First-principles data

Crystal & Symmetry & System & experiment & Method & Remark & Result \\
\hline
Mg2PN3 & Cmc21 & Pd substituting for Mg, 1 in 12 & undoped Mg2PN3 (Cmc21): band gap 5.0 eV (powder, diffuse reflectance) & HISS & - & calculated widest gap near the Fermi level 3.324 eV; calculated gap between filled and empty levels 3.324 eV \\
Hf$_{2}$RhNiCu$_{2}$Al$_{2}$ & P$\bar{4}$m2 & palladium replacing rhodium (PdRh), 1 of 4 replaced & - & PBEsol & - & density of states within about 0.4 eV of the Fermi level 0.490 states/eV per atom \\
Mg$_{2}$PbS$_{3}$ & P$\bar{3}$m1 & (11$\bar{2}$0) face, film thickness 3.8 Å & - & PET-OMat-S (machine-learned potential) & - & surface energy 0.3 J/m2 \\
Pt$_{2}$Sn & I4/mmm & (100) face, film thickness 9.8 Å & - & r²SCAN+SOC & - & density of states within about 0.2 eV of the Fermi level 0.461 states/eV per atom \\
Si$_{5}$C & Cmc2$_{1}$ & - & - & HSE06 & doubtful: the average over energy may be far from the value at the Fermi level itself, and can even change the other way & density of states within about 0.4 eV of the Fermi level 0.031 states/eV per atom \\
chalcopyrite copper aluminium diselenide & - & tellurium replacing aluminum (TeAl), 1 of 8 replaced & - & r2SCAN & - & substitution energy 4.1 eV \\
VWCr$_{2}$ & Fm$\bar{3}$m & (110) face, film thickness 8.3 Å & - & PBEsol & - & density of states within about 0.2 eV of the Fermi level 0.910 states/eV per atom \\
Mg$_{2}$CdS$_{2}$Se & Cmc2$_{1}$ & (010) face, film thickness 3.6 Å & - & HSE06 & - & ionization potential 6.8 eV \\
AgCuAu2Sn2 & Cmme & (110) surface, 10.6 Å film & - & HSE06 & doubtful: it includes the strain energy of another functional's geometry & surface energy 0.6 J/m2 \\
La$_{6}$AgAuO$_{12}$ & C2/m & - & - & r2SCAN & doubtful & hole mass (harmonic mean over directions) 2.078 m_e \\
In$_{2}$Te & P$\bar{3}$m1 & - & - & MGGAC & - & density of states within about 0.2 eV of the Fermi level 0.305 states/eV per atom; mean Fermi velocity 7.503 10⁵ m/s \\
Y$_{3}$AlO$_{6}$ & R$\bar{3}$ & neutral oxygen vacancy defect (VO) (next to 1 Al), 40-atom simulation cell, with respect to the elemental phases & - & r2SCAN & - & formation energy 7.2 eV \\